LaYAl2O6 (space group Imm2)
functional: PBE0@PBE
calculated smallest direct gap: 6.806 eV

ordered Sn$_{0.5}$Ge$_{0.5}$S$_{1.5}$Se$_{0.5}$ (space group P1)
functional: rSCAN
calculated smallest direct gap: 2.331 eV

ordered Sn$_{0.5}$Ge$_{0.5}$C$_{7}$ (space group Amm2)
functional: GFN1-xTB (tight binding)
calculated smallest direct gap: 3.500 eV

ordered In$_{0.25}$Al$_{0.5}$Ga$_{0.25}$P$_{0.25}$As$_{0.75}$ (space group Pm)
functional: GW (G0W0@PBE)
calculated smallest direct gap: 1.849 eV

Sc6InN7 (space group R-3m), -1.5% biaxial strain in the (0001) plane
functional: DFT-PBEsol
remark: doubtful: the gap is so narrow that the bands may be crossed or inverted
calculated smallest direct gap: 0.953 eV

Al2AsSb (space group P3m1)
functional: HSE06+SOC
calculated smallest direct gap: 0.727 eV

PbZn$_{3}$Se$_{2}$Te$_{2}$ (space group Pm)
functional: HSE06@PBE
calculated smallest direct gap: 1.677 eV

hexagonal boron nitride, (0001) biaxial strain, ε$_{∥}$ = -4.5%, ε$_{⊥}$ = 0
functional: GW (G0W0@PBE)
calculated smallest direct gap: 5.684 eV
expt.: BN (hexagonal (layered), P63/mmc): smallest direct gap 6.42 eV (film, 300 K, photocurrent excitation spectroscopy)

La$_{2}$OSe$_{2}$, isolated sheet
functional: DFT-HSE06
calculated smallest direct gap: 0.980 eV

Pb$_{3}$GeSe$_{4}$, isolated sheet
functional: DFT-PBE
calculated smallest direct gap: 0.937 eV

GeSi2N4 (space group Pm), +1% uniaxial strain along [010]
functional: HSE06+D3(BJ)
calculated smallest direct gap: 5.470 eV

lithium metaphosphate (space group R3m)
functional: r2SCAN+D3(BJ)
calculated smallest direct gap: 4.015 eV

rhombohedral lanthanum tungsten nitride
functional: DFT-PBEsol
calculated smallest direct gap: 1.190 eV
expt.: smallest direct gap 2.2 eV (powder)

Pb2BiTaO6 (space group Pmm2)
functional: DFT-PBE
calculated smallest direct gap: 1.678 eV

WMoS2Se2 (space group P-6m2), +3% biaxial strain in the (0001) plane
functional: GFN1-xTB (tight binding)
remark: doubtful: the gap is so narrow that the bands may be crossed or inverted
calculated smallest direct gap: 0.303 eV
expt.: WMoS2Se2 (alloy, P63/mmc): optical gap 1.74 eV (nanostructure, UV-Vis absorbance)

HgTe (space group P3221)
functional: rev-vdW-DF2
calculated smallest direct gap: 0.571 eV
expt.: HgTe (F-43m): band gap 0 eV (a semimetal, at an unstated temperature)

SnP$_{2}$S$_{6}$, isolated sheet
functional: DFT-HSE06
calculated smallest direct gap: 2.408 eV

SnPtS$_{4}$, isolated sheet
functional: DFT-HSE06
calculated smallest direct gap: 2.644 eV

Zn$_{3}$S$_{2}$Se (space group P3m1)
functional: mBJ
calculated smallest direct gap: 2.952 eV

cubic lead(II) titanate, optimized from Pm-3m input geometry
functional: DFT-PBEsol
remark: doubtful
calculated smallest direct gap: 1.561 eV

CuPt-ordered GaP$_{0.5}$As$_{0.5}$ (space group R3m), +2.25% isotropic strain within the (0001) plane
functional: HSE06@PBE
calculated smallest direct gap: 1.086 eV
expt.: GaP0.5As0.5 (alloy, F-43m): smallest direct gap 2.04 eV (polycrystal, 1e+17 carriers per cm³, 300 K, electroreflectance)

LiHNb$_{2}$O$_{6}$ (space group R3), under an applied pressure of 1.5 GPa
functional: DFT-PBEsol
calculated smallest direct gap: 3.206 eV

SnO (space group Cmce), started as Cmce
functional: vdW-DF
calculated smallest direct gap: 1.943 eV
expt.: SnO (P4/nmm): smallest direct gap 2.27 eV

zincblende Si$_{0.5}$Ge$_{0.5}$, +3.6% isotropic strain within the (110) plane
functional: PW91
calculated smallest direct gap: 0.670 eV